First-principles data

cubic ScPd₃Be (space group Pm3̄m, cubic) / r²SCAN / theoretical density: 8.15 g/cm³ / formation energy with respect to competing phases: 219 meV per atom / cohesive energy per atom: 4.58 eV/atom / DOS(E_F): 0.80 per eV per atom
tetragonal LaB₂C₂ (space group I4/mcm, tetragonal) / r2SCAN, at 300 K with vibrations / mean atomic volume at T = 300 K (r²SCAN, lattice vibrations included): 11.74 Å^3/atom [observed: LaB2C2 (P4/mbm): volume = 11.55 Å³/atom (diffraction)]
tetragonal LiAlH₄ (lithium aluminium hydride) (space group I4̄, tetragonal) / r2SCAN+rVV10 / theoretical density: 0.76 g/cm³ / cohesive energy per atom: 2.62 eV/atom [observed: LiAlH4 (P21/c): cohesive energy = 1472.7 kJ/mol (298.15 K, atomisation enthalpy at 298 K); LiAlH4 (monoclinic, P21/c): density = 0.917 g/cm³]
Lu5Pd2Bi (space group I4/mcm) / r2SCAN+rVV10, from the Fermi surface / average plasma frequency ω_p: 2.15 eV